Calculated properties

## ZrSnS₄ (space group P2/m, #10), pressure: 1 GPa
PET-MAD-S 1.6+D3(BJ) (machine-learned potential) results
remark: without LO-TO splitting
top zone-centre optical mode: 348 cm^-1

## stishovite (silicon(IV) oxide) (space group P4₂/mnm, #136), uniaxially strained by +1.2% along [110]
r²SCAN results
remark: without LO-TO splitting
top zone-centre optical mode: 946 cm^-1
expt.: unstrained SiO2 (rutile (stishovite), P42/mnm): highest zone-centre phonon = 967 cm⁻¹ (Raman scattering)

## Sn₂Si₂CGe₃ (space group R3m, #160)
PET-OMat-S (machine-learned potential) results
remark: without LO-TO splitting
top zone-centre optical mode: 534 cm^-1

## NbMn₂Al (space group Fm-3m, #225), at the lattice parameters of VMn₂Al
PBEsol results
remark: without LO-TO splitting
top zone-centre optical mode: 403 cm^-1

## Mg₂Cd₂CaZnO₆ (space group Cm, #8)
r²SCAN results
remark: without LO-TO splitting
top zone-centre optical mode: 593 cm^-1

## Rb2SnO2 (space group P212121), -1% biaxial strain in the (001) plane
PBE results
remark: without LO-TO splitting
top zone-centre optical mode: 571 cm^-1

## Cs₂PdI₆ (space group Fm-3m, #225), uniaxially strained by +2% along [110]
PBEsol results
remark: without LO-TO splitting
top zone-centre optical mode: 201 cm^-1

## SrAl₂TiO₆ (space group P4/mmm, #123)
MACE-MPA-0 (machine-learned potential) results
remark: without LO-TO splitting
top zone-centre optical mode: 875 cm^-1

## rock-salt strontium monotelluride (space group Fm-3m, #225), biaxial ε∥ = -0.8%, (001) plane
r²SCAN results
remark: without LO-TO splitting
top zone-centre optical mode: 124 cm^-1

## Mg₆SeTe₅ (space group Cmmm, #65), biaxial ε∥ = +1.6%, (001) plane
MACE-MPA-0 (machine-learned potential) results
remark: without LO-TO splitting
top zone-centre optical mode: 180 cm^-1

## tetradymite-type Sb₂SeTe₂, +1.6% biaxial strain in (0001), no Poisson relaxation
PBE+D3(BJ) results
remark: without LO-TO splitting
top zone-centre optical mode: 175 cm^-1
expt.: unstrained Sb2SeTe2 (rhombohedral tetradymite-type, R-3m): highest zone-centre phonon = 168 cm⁻¹ (300 K, polarised micro-Raman)

## ScGaAlInO₆ (space group R3, #146)
LDA results
remark: without LO-TO splitting
top zone-centre optical mode: 684 cm^-1